Simulation summary

Pb4HfTiSn2O12 in I4mm by MACE-MPA-0 (machine-learned potential) => highest zone-center phonon frequency of the computed cell 738.9 cm^-1
orthorhombic MnCoSrBaO5 in Pmmm, #47 by WC => electronic density of states near the Fermi level (within about 0.4 eV) 0.483 states/eV per atom, spin polarization near EF -59.27 %, maximum local spin moment 3.002 Bohr magnetons, mixing energy relative to Sr2CoMnO5 and Ba2CoMnO5 in the P4/mmm structure 5.965 meV atom⁻¹
orthorhombic Pb4S2TeSe in Fmm2, #42 by GGA-PBEsol => V/N 28.8 Å³/atom
(11-20) trigonal Ca2BaS3 surface in P-3m1, #164, 6.2 Å thick by HSE06@PBE => calculated minimum vertical band gap 2.534 eV
NaBiCl4, sheet by GGA-PBEsol (remark: doubtful) => unit-cell edge length b 7.195 Å
monoclinic SnGa3 in Cm, #8, substitutional Zn impurity at the Ga site (ZnGa) (site 1 of 3), 1/24 substitution by GGA-PBEsol => substitution energy 0.04 eV
alpha-calcium by GGA-PBE => electronic density of states near the Fermi level (within about 0.4 eV) 1.176 states/eV per atom, isotropically averaged Drude plasma energy 4.234 eV, bulk resistivity × MFP, directional mean 12.12 10⁻¹⁶ Ω m²
In2AlGaSb4 in I-42m by GGA-PBEsol => polycrystalline longitudinal sound velocity 3.832 km s⁻¹, aggregate shear-wave velocity VS 2.126 km s⁻¹, Debye temperature ΘD from the average sound velocity 222.9 K
(100) ferroelectric orthorhombic hafnium oxide surface, 7.8 Å thick by GGA-PBE => calculated minimum vertical band gap 4.162 eV; vs measured: bulk HfO2 (monoclinic, P21/c): smallest direct gap 5.61 eV (powder, 300 K, diffuse reflectance)
trigonal tellurium in P3221, #154 by GGA-PBEsol => a-axis lattice constant 4.314 Å, length of lattice vector c 5.962 Å, mass density 6.617 g cm⁻³, mean distance to the closest neighbouring atom 2.911 Å, min. internuclear distance 2.911 Å; vs measured: a = 4.457, c = 5.927 Å (hexagonal), density 6.25 g/cm³ (hexagonal chains, 298 K)
tetragonal SnZrSrBaO6 in I4/mmm, #139 by GGA-PBEsol (remark: doubtful: the cell and its end members may not have kept one structure) => mixing energy relative to Ba2ZrSnO6 and Sr2ZrSnO6 in the P4/mmm structure 1.854 meV atom⁻¹
trigonal Hf2ScC3 in P-3m1, #164 by SevenNet-0 (machine-learned potential) => polycrystalline shear modulus in the Voigt-Reuss-Hill approximation 135.7 GPa, aggregate Young's modulus Y (VRH) 341.1 GPa, elastic stiffness coefficient c11 411.6 GPa, elastic stiffness coefficient c12 140.8 GPa, elastic stiffness coefficient c13 155.1 GPa, elastic stiffness coefficient c33 383.6 GPa
GaBi, (110) film, about 9 Å thick, with P for the outermost Bi by GGA-PBEsol => WF 4.76 eV
(11-20) trigonal AlGaNP surface in P3m1, #156, 5.3 Å thick by rSCAN (remark: doubtful: it includes the strain energy of another functional's geometry) => surface energy per unit area 0.75 J/m^2
(11-20) ilmenite-type zinc metagermanate surface, 10.0 Å thick by vdW-DF (remark: doubtful: the cells may differ in a second way, such as a distortion that only some of them made, so their differences needn't come from the stated change) => conduction band minimum below the vacuum level 5.26 eV
Ga2NAs in P3m1 by PBEsol+D3(BJ) (remark: doubtful: it includes the strain energy of another functional's geometry) => formation energy -0.09 eV/atom
WCrO4 in P-421m by GGA-PBEsol (remark: doubtful: the average over energy may be far from the value at the Fermi level itself, and can even change the other way) => electronic density of states near the Fermi level (within about 0.4 eV) 0.174 states/eV per atom
W2S3Te in Pmn21 by PBE+D3(BJ) => formation energy -0.72 eV/atom
hexagonal Co2PBr in P-6m2, #187, substitutional Fe impurity at the Co site (FeCo), doped with 25% iron by GGA-PBE (remark: doubtful) => total spin moment ms of the cell 1.968 Bohr magnetons
BN in Fmm2, sheet, 1 layer by LDA (remark: doubtful: it includes the strain energy of another functional's geometry) => cleavage energy 0.15 J/m^2
(010) orthorhombic zinc monoarsenide surface in Pbca, #61, 3.7 Å thick by GGA-PBE => surface energy per unit area 0.38 J/m^2
AuCuSb2 in P-3m1, (10-10) surface, 15.1 Å film by GGA-PBE => mean distance to the closest neighbouring atom 2.688 Å, extent of the slab's atomic coordinates along the surface normal 13.72 Å, min. internuclear distance 2.647 Å
orthorhombic Ta2ScLaO8 in C222, #21 by GGA-PBEsol => mass density 6.314 g cm⁻³, mean distance to the closest neighbouring atom 2.010 Å, a-axis lattice constant 5.570 Å, unit-cell edge length b 11.45 Å, length of lattice vector c 5.557 Å, average distance between Sc and its 6 nearest neighbours 2.256 Å
(11-20) trigonal ZnCdSe2 surface in P3m1, #156, 6.3 Å thick by GGA-PBE => mean distance to the closest neighbouring atom 2.488 Å, extent of the slab's atomic coordinates along the surface normal 4.690 Å, min. internuclear distance 2.406 Å